Calculated properties

r2SCAN0 predicts that BaCa2O3 (P-3m1) has a calculated least direct gap of 5.09 eV, a density of 4.63 g/cm³ and an energy above competing phases of 90 meV/atom. r2SCAN+U predicts that Ca4MnF10 (I4/m) has a calculated least direct gap of 5.68 eV. r²SCAN predicts that trigonal LaGeSbO6 (P312) has a calculated least direct gap of 4.67 eV. HSE predicts that orthorhombic MgGeN2 (Pna21) has a calculated least direct gap of 4.11 eV and a calculated band gap with spin-orbit coupling of 4.11 eV. In experiments on MgGeN2 (Pna21), the band gap is 4.28 eV (film, optical transmittance). HSE predicts that scheelite HoVO4 (remark: 4f levels left out) has a calculated least direct gap of 4.32 eV and a calculated band gap with spin-orbit coupling of 4.31 eV. Experimentally, HoVO4 (I41/amd) has a band gap of 3.79 eV (optical absorption). HSE gives RbCuTe2 (P21/c) a calculated least direct gap of 1.27 eV. r²SCAN gives monoclinic MnAl2Si (P21/c) a calculated least direct gap of 0.65 eV. HSE gives monoclinic AcBi3S6 (P21/m) a calculated least direct gap of 2.02 eV and a calculated band gap with spin-orbit coupling of 1.39 eV. r²SCAN gives Sr3PbO4 (Pm-3m) a calculated least direct gap of 1.85 eV. HSEsol predicts that tetragonal CuBe2GaTe4 (I-42m) has a calculated least direct gap of 2.31 eV, a density of 5.67 g/cm³ and an energy above competing phases of 17 meV/atom. HSE predicts that orthorhombic Mg2SiO4 (Pbam) has a calculated least direct gap of 6.58 eV, a density of 3.81 g/cm³ and an energy above competing phases of 171 meV/atom. Experiment gives Mg2SiO4 (forsterite, Pnma) an optical gap of 7.5 eV (single crystal, onset of absorption, possibly excitonic, band gap may be higher, optical transmission). Experiment gives Mg2SiO4 (phase not stated) a density of 3.21 g/cm³ (orthorhombic). HSE gives La2MnTiO6 (P21/c) a calculated least direct gap of 3.09 eV and a calculated band gap with spin-orbit coupling of 3.08 eV. HSE predicts that orthorhombic Er3GaS6 (Pnnm) (remark: 4f levels left out) has a calculated least direct gap of 1.74 eV and a calculated band gap with spin-orbit coupling of 1.71 eV. In experiments on Er3GaS6 (Cmc21), the band gap is 3.08 eV (powder, optical absorption edge). HSE gives monoclinic Ba(IO3)2·H2O (C2/c) a calculated least direct gap of 5.21 eV. HSE predicts that monoclinic SiO2 (C2/m) has a calculated least direct gap of 7.73 eV. In experiments on SiO2 (P42/mnm), the optical gap is 8.75 eV (single crystal, 290 K, optical absorption threshold). HSE predicts that tetragonal Rb2TcI4Br2 (I4/mmm) has a calculated least direct gap of 1.86 eV and a calculated band gap with spin-orbit coupling of 1.74 eV. HSE gives Ta3NbV4O20 (Pm) a calculated least direct gap of 3.50 eV and a calculated band gap with spin-orbit coupling of 3.46 eV. HSE gives orthorhombic Mg2ZnO3 (Cmc21) a calculated least direct gap of 4.30 eV. HSE gives triclinic Y6Bi17VO36 (P1) a calculated least direct gap of 2.55 eV. HSE gives monoclinic TlHP2O7 (P21/c) a calculated least direct gap of 3.96 eV and a calculated band gap with spin-orbit coupling of 3.93 eV. HSE predicts that Ni2GeO4 (Fd-3m) has a calculated least direct gap of 3.88 eV. HSE predicts that rhombohedral K2PbCr2O8 (R-3m) has a calculated least direct gap of 3.66 eV. HSE predicts that SrCo4O8 (R-3m) has a calculated least direct gap of 2.41 eV, a density of 4.72 g/cm³ and an energy above competing phases of 58 meV/atom. HSE gives triclinic AgBi11In20Se48 (P1) a calculated least direct gap of 1.84 eV.